Calculated properties

Within mBEEF, Rb2Al2Se3S (Pm) (remark: doubtful: it includes the strain energy of another functional's geometry) is found to have a ΔE$_f$ of -1.4 eV atom⁻¹. the aluminum bismuth oxide Al₂BiO₅ (No. 15) (in the unit cell of In₂BiO₅) was studied in AM05, where its density of states within about 0.4 eV of the Fermi energy equals 0.432 states/eV per atom. Sn$_2$MoS$_4$Se$_2$ (C2/m, monoclinic) ((001) biaxial strain, ε = +2%) was studied in PBEsol+DMFT, where its max. long-lived d moment (PM state) equals 1.520 Bohr magnetons and its maximum equal-time d-shell moment equals 2.238 Bohr magnetons. Sr$_6$SiGeO$_2$ (P4/mmm, tetragonal) was studied in LDA, where its ΔE$_f$ equals -1.6 eV atom⁻¹. As6S2Te7 (C2/m) (on the lattice of Sb6S2Te7) was studied in r²SCAN+D3(BJ), where its mean distance to the closest neighbouring atom equals 2.620 Å and its average distance from the As site to the atoms in its nearest-neighbour shell equals 2.927 Å. C14 TaCo2 (P63/mmc) (+1% biaxial strain in the (0001) plane, other dimensions held) was studied in PET-OMat-S (machine-learned potential), where its E$_{strained}$ − E$_{unstrained}$ equals 3.883 meV/atom and its mean in-plane normal stress in the tension-positive convention equals 4.791 GPa. Pb3P2Se6 (P-3) (+1% uniaxial strain along [1-100]) was studied in GLLB-SC, where its theoretical direct gap E$_g$,dir equals 2.029 eV. Al$_3$PtTi$_2$ (R$\bar{3}$m, rhombohedral) was studied in HSE, where its ΔE$_f$ equals -0.7 eV atom⁻¹. Within GGA-PBEsol, YPdAl5 (P4/mmm) (-0.5% uniaxial strain along [100]) is found to have a theoretical bandgap energy of 0.0 eV. Within GGA-PBEsol, Al$_5$Cu$_2$Ni$_2$Rh (P4mm, tetragonal) ((001) biaxial strain, ε = -0.5%) is found to have a theoretical bandgap energy of 0.0 eV. CrHfZrC (P$\bar{6}$m2, hexagonal) (fixed ZrWCrC cell) was studied in PBEsol+DMFT, where its max. long-lived d moment (PM state) equals 0.388 Bohr magnetons, its maximum equal-time d-shell moment equals 1.933 Bohr magnetons and its quasiparticle mass enhancement 1/Z equals 1.199. Ga$_3$As$_2$Se (P$\bar{3}$m1, trigonal) was studied in SevenNet-l3i5 (machine-learned potential) (remark: without LO-TO splitting), where its highest Γ-point phonon frequency equals 139 cm⁻¹. Cr2N (Pbcn) was studied in HSE, where its volume per atom equals 9 Å³ per atom. As measured, Cr2N (P-31m) has a volume of 9.97 Å³/atom (diffraction). Within GGA-PBEsol, Ba3LaAg4 (R-3m) is found to have a density of states within about 0.2 eV of the Fermi energy of 0.938 states/eV per atom. BeMgGe$_2$P$_4$ (I$\bar{4}$, tetragonal) was studied in r²SCAN (remark: doubtful), where its effective mass of electrons equals 0.51 m_e. Within GGA-PBEsol, ZnNi$_4$Hf (F$\bar{4}$3m, cubic) is found to have a volume per atom of 12 Å³ per atom. fcc Ar was studied in sX-LDA, where its effective mass of electrons equals 0.60 m_e. As measured, it has an electron mass of 0.45 m_e (solid, from Wannier series of methyl iodide impurity, impurity absorption spectra). Within HSE, GeO$_2$ (Pbca, orthorhombic) is found to have a theoretical direct gap E$_g$,dir of 4.080 eV. In the lab, GeO2 (rutile, P42/mnm) shows a band gap of 4.68 eV. Within HSE, Ta$_6$Te (C2/c, monoclinic) is found to have a ΔE$_f$ of 0.0 eV atom⁻¹. Within GLLB-SC, W$_3$Se$_2$Te$_4$ (P$\bar{6}$m2, hexagonal) ((0001) biaxial strain, ε = +2%) is found to have a theoretical direct gap E$_g$,dir of 0.281 eV. Within PET-OMat-S (machine-learned potential), SrP$_6$ (Pm$\bar{3}$m, cubic) is found to have a minimum optical phonon frequency ω$_{min}$ at the Γ point (imaginary modes negative) of -127.8 cm⁻¹. Within GGA-PBEsol, orthorhombic VCaO$_3$ (Pnma, orthorhombic) is found to have a bulk modulus K of 202 GPa. Ag$_2$CoY$_8$ (C2/m, monoclinic) (ε_[001] = -0.75%, uniaxial) was studied in GGA-PBEsol, where its volume per atom equals 25 Å³ per atom. Al$_2$RhV$_5$ (P$\bar{4}$m2, tetragonal) was studied in GGA-PBEsol, where its volume per atom equals 13 Å³ per atom.